{"compound": "Sn3O5", "space_group": "Immm", "method": "r2SCAN+rVV10", "calculated minimum direct band gap [eV]": 0.61}
{"compound": "HSi₂O₃F₃", "space_group": "P3, #143", "method": "DFT-HSE06", "calculated minimum direct band gap [eV]": 8.50}
{"compound": "AgHgCl4", "space_group": "P21/c", "method": "DFT-HSE06", "calculated minimum direct band gap [eV]": 1.52}
{"compound": "Mn₃AlAs₃", "space_group": "Pnma, #62", "method": "r2SCAN+rVV10", "calculated minimum direct band gap [eV]": 0.44}
{"compound": "Ca3NbO5", "space_group": "C2/m", "method": "DFT-HSE06", "calculated minimum direct band gap [eV]": 1.61, "calculated density [g cm⁻³]": 3.81}
{"compound": "orthorhombic Ga2Se3", "space_group": "Imm2", "experiment": "Ga2Se3 (α, sphalerite, F-43m): smallest direct gap 2.1 eV; Ga2Se3 (β, Cc): band gap 1.98 eV (300 K, indirect, optical absorption)", "method": "r2SCANh", "calculated minimum direct band gap [eV]": 1.79, "calculated band-gap energy (incl. SOC) [eV]": 1.66, "calculated density [g cm⁻³]": 4.96, "E_hull (compound itself excluded from the hull) [meV/atom]": 6}
{"compound": "Na₃Ni₂RuO₆", "space_group": "Fddd, #70", "method": "r2SCAN+U", "calculated minimum direct band gap [eV]": 1.40}
{"compound": "AlN", "space_group": "P3m1, #156", "experiment": "AlN (F-43m): smallest direct gap 5.93 eV (film, spectroscopic ellipsometry)", "method": "DFT-HSE06", "calculated minimum direct band gap [eV]": 5.14}
{"compound": "Rb₈Sr₆Lu₆SnTe₇O₄₂", "space_group": "R3̄, #148", "method": "DFT-HSE06", "calculated minimum direct band gap [eV]": 3.72}
{"compound": "Li₃FeN₂", "space_group": "I4̄2d, #122", "method": "DFT-HSE06", "calculated minimum direct band gap [eV]": 3.22}
{"compound": "Ba₃ZnTiN₄", "space_group": "Pnna, #52", "system": "no spin", "method": "DFT-r2SCAN", "calculated minimum direct band gap [eV]": 2.04}
{"compound": "La₂VTe₄", "space_group": "Imma, #74", "method": "r2SCAN+rVV10", "calculated minimum direct band gap [eV]": 0.86}